[r2SCAN] ScGaAl₂P₄ (scandium gallium aluminum phosphide) (P4/mmm, #123), +3% (001) biaxial strain, out-of-plane dimension fixed (remark: doubtful): total energy per atom referenced to zero strain = 21.22 meV atom⁻¹
[LDA] CrPtS4 (P2/m): net spin moment = 0.40 Bohr magnetons per atom
[PBE] Mn₂CuAuIn₈ intermetallic (P422, #89), uniaxial [110] strain of +1%: V/N = 21.5 Å³ per atom
[r2SCAN] YPaO4 (I41/amd), +4.5% biaxial strain in the (001) plane: cell length a = 5.609 Å, unit cell dimension c = 10.49 Å, theoretical density = 7.727 g/cm^3, mean NN distance = 2.346 Å, smallest first-neighbour distance of protactinium = 2.330 Å, longest Pa–neighbour distance in the first coordination sphere = 2.330 Å
[PBE] HfZr₃Si₂Ge₂ (Pm, #6): V/N = 18.2 Å³ per atom
[r2SCAN] WZrSiGe (Pmm2, #25), lattice fixed to that of WTiSiGe: density of states within about 0.2 eV of the Fermi energy = 0.350 states/eV per atom
[MACE-MPA-0 (machine-learned potential)] Si₂CO₆ (C2, #5): G_VRH = 68.37 GPa, E_VRH = 163.5 GPa, polycrystalline Poisson's ratio ν (Hill average) = 0.196, polycrystalline longitudinal sound velocity = 8.000 km s⁻¹, polycrystalline shear wave velocity = 4.920 km s⁻¹, elastic-constant Debye temperature TD = 733.0 K
[PBE+D3(BJ)] HfZrS₄ (hafnium zirconium sulfide) (P3̄m1, #164), external pressure of 4 GPa: V/N = 19.9 Å³ per atom
[HSE06] B3 AlP, ε = +1.5% along [001], all other strain components zero: theoretical lowest direct band-gap energy E_dir = 4.174 eV; vs measured: unstrained AlP (F-43m): smallest direct gap 3.56 eV (300 K)
[PBE] MoNi intermetallic (R3̄m, #166): density of states within about 0.2 eV of the Fermi energy = 1.215 states/eV per atom, average band velocity magnitude at EF = 4.190 10⁵ m/s
[PBE] AlB2-type ZrB₂: ρλ figure of merit for c-axis transport = 25.13 10⁻¹⁶ Ω m²
[PBEsol] MgCr2O4 (I41/amd), +1% biaxial strain in the (001) plane: theoretical lowest direct band-gap energy E_dir = 1.370 eV; vs measured: MgCr2O4 (Fd-3m): optical gap 1.95 eV (nanostructure, diffuse reflectance)